First-principles data

r2SCAN+rVV10 gives Mg$_{2}$ZnBeTe$_{4}$ in Pmn2$_{1}$ an average volume per atom of 29.2 A^3/atom.
r2SCAN meta-GGA predicts that ScCo$_{2}$RuB$_{2}$ in Cmmm has an average volume per atom of 11.0 A^3/atom.
r2SCAN+rVV10 gives YScRh$_{2}$Te$_{2}$ in Pmn2$_{1}$ an average volume per atom of 20.2 A^3/atom.
r2SCAN meta-GGA gives Ba$_{2}$Pt$_{2}$CdZn in P-4m2 an average volume per atom of 26.3 A^3/atom.
r2SCAN+rVV10 gives VTc$_{2}$As in Fm-3m an average volume per atom of 13.5 A^3/atom.
r2SCAN+U predicts that Pb$_{2}$ZnNi$_{3}$O$_{6}$ in P4/nmm has an average volume per atom of 13.3 A^3/atom.
r2SCAN meta-GGA gives NbVAl$_{2}$Si$_{2}$ in C2 an average volume per atom of 14.7 A^3/atom.
r2SCAN+rVV10 gives monoclinic digallium triselenide an average volume per atom of 24.6 A^3/atom. Experiment gives it a volume of 24.56 Å³/atom (diffraction).
r2SCAN+U+rVV10 gives alpha-VTeO4 in P21/c an average volume per atom of 12.9 A^3/atom. Experimentally, it has a volume of 13.41 Å³/atom (diffraction).
r2SCAN+rVV10 gives aluminum antimonate in P-42$_{1}$m an average volume per atom of 10.2 A^3/atom.
r2SCAN meta-GGA gives Co$_{2}$Sn$_{5}$ in C2/c an average volume per atom of 19.9 A^3/atom.
r2SCAN+rVV10 predicts that BaRhPdBi$_{2}$ in P2$_{1}$/m has an average volume per atom of 25.3 A^3/atom.
r2SCAN meta-GGA predicts that V$_{3}$CS in Cmcm has an average volume per atom of 11.2 A^3/atom.
r2SCAN meta-GGA gives HfTiBC in Cmcm an average volume per atom of 11.7 A^3/atom.
r2SCAN meta-GGA predicts that SrScGaGeO6 in P21/c has an average volume per atom of 13.0 A^3/atom.
GGA-PBEsol gives Pd$_{4}$GaAl$_{4}$ in R-3m an average volume per atom of 15.1 A^3/atom.
HSE06 hybrid DFT predicts that Ag$_{15}$Hg$_{2}$Al$_{15}$O$_{32}$ in R-3m has an average volume per atom of 11.3 A^3/atom.
r2SCAN meta-GGA gives NaNb$_{4}$O$_{5}$Cl in P4/mmm an average volume per atom of 14.5 A^3/atom.
r2SCAN+rVV10 gives WMoSe$_{4}$ in Pmma an average volume per atom of 20.7 A^3/atom.
r2SCAN meta-GGA gives Sm$_{3}$InS$_{6}$ in Pnnm an average volume per atom of 22.5 A^3/atom. Experiment gives it a volume of 21.95 Å³/atom (diffraction).
r2SCAN meta-GGA gives Ni3Hg2Al2 in I4/mmm an average volume per atom of 14.3 A^3/atom.
r2SCAN meta-GGA gives Zn$_{5}$Al$_{9}$ in R-3m an average volume per atom of 15.4 A^3/atom.
r2SCAN meta-GGA predicts that ZnIn2SiN4 in Pmn21 has an average volume per atom of 12.8 A^3/atom.
r2SCAN meta-GGA predicts that Nd$_{6}$GeV$_{5}$O$_{24}$ in Imm2 has an average volume per atom of 14.6 A^3/atom.
r2SCAN meta-GGA gives orthorhombic perovskite gadolinium orthogallate an average volume per atom of 11.2 A^3/atom.
r2SCANh gives Zr$_{22}$TaNbO$_{24}$N$_{16}$ in Pm an average volume per atom of 14.1 A^3/atom.
r2SCAN meta-GGA predicts that LaB$_{3}$N$_{4}$ in P-62c has an average volume per atom of 9.2 A^3/atom.
r2SCAN meta-GGA gives Sr$_{2}$P in R-3m an average volume per atom of 41.6 A^3/atom.
r2SCAN meta-GGA predicts that Sc2Tc3Ge in P63/mmc has an average volume per atom of 16.7 A^3/atom.
r2SCAN meta-GGA predicts that Li$_{3}$CuGa$_{2}$Al$_{2}$Ge$_{8}$N$_{16}$ in Pm has an average volume per atom of 10.9 A^3/atom.
r2SCAN meta-GGA predicts that La$_{11}$AgAl$_{6}$B$_{60}$ in P4/mmm has an average volume per atom of 11.2 A^3/atom.
r2SCAN+rVV10 gives perovskite barium hafnium sulfide an average volume per atom of 24.4 A^3/atom.